Calculated properties

Cd3Zn3S2Te4 (space group P3m1), +3.38% shear strain between [1-100] and [0001] by CAM-B3LYP → calculated minimum direct band gap 3.381 eV, energy relative to the unstrained structure 1.925 meV atom⁻¹, shear stress 0.629 GPa
In4AlN5 (space group I-4m2) by PET-OMAD-S (machine-learned potential) → heat of formation -0.27 eV per atom
V2Fe (space group C2/c), on the lattice of Mn2Fe by PBEsol+SOC → average DOS within approximately ±0.2 eV of the Fermi level 1.303 states/eV per atom
CdZn3Se4 (space group Pm) by HSE06 → calculated minimum direct band gap 2.067 eV [experiment: CdZn3Se4 (alloy, F-43m): band gap 2.46 eV (film, 15 K, photoluminescence)]
coesite (SiO2) (space group C2/c), -1% biaxial strain in the (010) plane by r2SCAN → calculated band gap E_g 6.62 eV [experiment: unstrained SiO2 (amorphous, fused silica): band gap 9.0 eV (298 K)]
Ag2In2TeS3 (space group C2) by r2SCAN → heat of formation -0.52 eV per atom
Mg2AgGaTe4 (space group I-42m), +4.5% uniaxial strain along [001] by PET-OMAD-S (machine-learned potential) → mean atomic volume 32.0 Å3/atom
K5H4F (space group R-3m) by r²SCAN+D3(BJ) → mean atomic volume 21.0 Å3/atom
Mn2FeAl3 (space group P4/mmm), +4.5% shear strain between [001] and [110] by SevenNet-0 (machine-learned potential) (remark: without LO-TO splitting) → highest Γ-point phonon frequency 319 cm-1
Ti2SSe2Te (space group P3m1) by rVV10 → bulk modulus B 37 GPa
MgS (space group P4/nmm) by M05-2X → calculated band gap E_g 6.07 eV
BiAlS3 (space group P2_1/m) by LDA → mean atomic volume 22.4 Å3/atom